Calculated properties

tetragonal Ba2ZrTiO6 (barium zirconium titanium oxide) (space group P4/mmm), +1% [001] uniaxial strain
functional: rigid-ion Morse (force field)
cell volume per atom: 13.9 Å³/atom

tetragonal SrCaCd2O4 (strontium calcium cadmium oxide) (space group P4/mmm)
functional: MACE-MPA-0 (machine-learned potential)
cell volume per atom: 15.4 Å³/atom

tetragonal intermetallic Y2CuGa8 (space group P4/mmm)
functional: PET-OMat-S (machine-learned potential)
cell volume per atom: 19.0 Å³/atom

hexagonal BiVO2Se2 (space group P-6m2)
functional: PBE+D3(BJ)
cell volume per atom: 16.5 Å³/atom

hexagonal intermetallic HfZr (space group P-6m2)
functional: GGA-PBE
cell volume per atom: 23.0 Å³/atom

hexagonal intermetallic TiRu (space group P-6m2)
functional: GGA-PBEsol
cell volume per atom: 14.5 Å³/atom
observed: TiRu (Pm-3m): volume 14.42 Å³/atom (diffraction)

orthorhombic TiHf2NbO8 (titanium hafnium niobium oxide) (space group Cmmm), +0.8% (001) biaxial strain
functional: GGA-PBEsol
cell volume per atom: 11.9 Å³/atom

monoclinic Sn2Si3 (tin silicide) (space group Cm), -2% (001) biaxial strain
functional: GGA-PBEsol
cell volume per atom: 24.6 Å³/atom